Simulation summary

orthorhombic Cl₆NS₂Sb (Immm)
functional: HSE06+D3
remark: without LO-TO splitting
highest Γ-point phonon frequency: 1581 1/cm

β-NaFeO2-type magnesium silicon nitride, +2.25% biaxial strain parallel to (100)
functional: DFT-PBEsol
remark: without LO-TO splitting
highest Γ-point phonon frequency: 910 1/cm
expt.: unstrained MgSiN2 (wurtzite-derived orthorhombic, Pna21): highest zone-centre phonon 1026 cm⁻¹ (powder, Raman)

rhombohedral CdMgTe₅Zn₃ (R3m)
functional: PET-OMat-S+D3(BJ) (machine-learned potential)
remark: without LO-TO splitting
highest Γ-point phonon frequency: 287 1/cm

tetragonal Au₂ReTi₃ (P4/mmm)
functional: DFT-r2SCAN
remark: without LO-TO splitting
highest Γ-point phonon frequency: 301 1/cm

tetragonal Bi₂Ga₄GeSe (I-42m)
functional: DFT-PBEsol
remark: without LO-TO splitting
highest Γ-point phonon frequency: 241 1/cm

tetragonal PdPtRu₂ (P4/mmm)
functional: DFT (LDA)
remark: without LO-TO splitting
highest Γ-point phonon frequency: 221 1/cm

tetragonal manganese aluminum (MnAl) (P4/mmm), at a pressure of 15 GPa
functional: rVV10
remark: doubtful: the cells may differ in a second way, such as a distortion that only some of them made, so their differences needn't come from the stated change; without LO-TO splitting
highest Γ-point phonon frequency: 387 1/cm

trigonal F₂O₆P₂Zr (P-3m1)
functional: HSE06+D3
remark: without LO-TO splitting
highest Γ-point phonon frequency: 1166 1/cm

tetragonal CoRh₃Sn₈ (P422)
functional: DFT-PBEsol
remark: without LO-TO splitting
highest Γ-point phonon frequency: 238 1/cm

cubic Al₄CaZn (F-43m)
functional: PET-OMAD-S (machine-learned potential)
remark: without LO-TO splitting
highest Γ-point phonon frequency: 406 1/cm

rhombohedral Ge₄SSeTe₂ (R3m)
functional: rev-vdW-DF2
remark: without LO-TO splitting
highest Γ-point phonon frequency: 224 1/cm

orthorhombic Al₃AsP₂ (C222)
functional: DFT-PBEsol
remark: without LO-TO splitting
highest Γ-point phonon frequency: 436 1/cm

trigonal As₂BIn₅Sb₄ (P3m1)
functional: PET-OMat-S (machine-learned potential)
remark: without LO-TO splitting
highest Γ-point phonon frequency: 561 1/cm

rhombohedral Br₆Cu₂Sn (R-3)
functional: r2SCAN+D3(BJ)
remark: without LO-TO splitting
highest Γ-point phonon frequency: 209 1/cm

fct iron platinum, +1% [100] uniaxial strain
functional: HSE12s
remark: without LO-TO splitting
highest Γ-point phonon frequency: 216 1/cm

monoclinic HfS₃SeZr (Pm), +2% [001] uniaxial strain
functional: HSE06+D3
remark: without LO-TO splitting
highest Γ-point phonon frequency: 322 1/cm

rhombohedral Co₂IrLa (R-3m), fixed LaFeCo₂ cell
functional: SevenNet-0 (machine-learned potential)
remark: without LO-TO splitting
highest Γ-point phonon frequency: 222 1/cm

rhombohedral GaO₃Ti (R-3)
functional: DFT-r2SCAN
remark: without LO-TO splitting
highest Γ-point phonon frequency: 675 1/cm

trigonal Al₄N₃P (P3m1), at a pressure of 9 GPa
functional: DFT-r2SCAN
remark: without LO-TO splitting
highest Γ-point phonon frequency: 819 1/cm

trigonal AsBrSe (P3m1)
functional: PET-OMat-S+D3(BJ) (machine-learned potential)
remark: without LO-TO splitting
highest Γ-point phonon frequency: 264 1/cm

orthorhombic ordered Ba₀.₅Sr₀.₂₅Ca₀.₂₅ (Cmmm)
functional: AM05
remark: without LO-TO splitting
highest Γ-point phonon frequency: 130 1/cm

In5NAs3Sb (R3m), at 0.5 GPa
functional: DFT-r2SCAN
remark: without LO-TO splitting
highest Γ-point phonon frequency: 510 1/cm

rhombohedral ordered Al₀.₅In₁.₅O₃ (R3)
functional: DFT-r2SCAN
remark: without LO-TO splitting
highest Γ-point phonon frequency: 650 1/cm

trigonal ordered In₀.₅Ga₀.₅Te (P3m1)
functional: DFT (LDA)
remark: without LO-TO splitting
highest Γ-point phonon frequency: 251 1/cm

VFe3 (I4/mmm)
functional: DFT-r2SCAN
remark: doubtful; without LO-TO splitting
highest Γ-point phonon frequency: 324 1/cm

hexagonal yttrium dialuminide (YAl₂) (P6/mmm), -1% biaxial strain parallel to (0001)
functional: DFT-r2SCAN
remark: without LO-TO splitting
highest Γ-point phonon frequency: 389 1/cm

tetragonal Br₂Li₄O (I4/mmm), +2.25% [110] uniaxial strain
functional: DFT-r2SCAN
remark: without LO-TO splitting
highest Γ-point phonon frequency: 534 1/cm

cubic CrFeW₂ (Fm-3m)
functional: MACE-MPA-0 (machine-learned potential)
remark: without LO-TO splitting
highest Γ-point phonon frequency: 262 1/cm

trigonal OTi₆ (P-31m), -1% biaxial strain parallel to (11-20)
functional: DFT-PBEsol
remark: without LO-TO splitting
highest Γ-point phonon frequency: 529 1/cm

NiSiO3 (R-3)
functional: DFT-HSE06
remark: without LO-TO splitting
highest Γ-point phonon frequency: 802 1/cm

rhombohedral Al₃CoTa₂ (R-3m), -0.5% [11-20] uniaxial strain
functional: DFT-HSE06
remark: without LO-TO splitting
highest Γ-point phonon frequency: 554 1/cm

CdSiN2 (I-42d), +2.4% biaxial strain in the (001) plane
functional: DFT (LDA)
remark: without LO-TO splitting
highest Γ-point phonon frequency: 898 1/cm